First-principles data

Cu3AsS4 (P-43m), +2% biaxial strain in the (111) plane / PBEsol / atomic volume 18.3 Å^3/atom [experiment: unstrained Cu3AsS4 (Pmn21): volume 18.46 Å³/atom (diffraction)]
Ti2NbIn (P4/mmm) / r²SCAN / ρ(300 K) 41.7 μΩ·cm
barium silver gold antimonide (Ba4AgAu3Sb4) (C2) / r²SCAN+SOC / D(E) averaged from about 0.4 eV below to about 0.4 eV above EF 0.184 states/eV per atom
intermetallic ZnSnBi2 (I-42d), +1.5% uniaxial strain parallel to [001] / PET-OMat-S (machine-learned potential) / lowest zone-centre optic mode frequency (negative when imaginary) 35.34 cm-1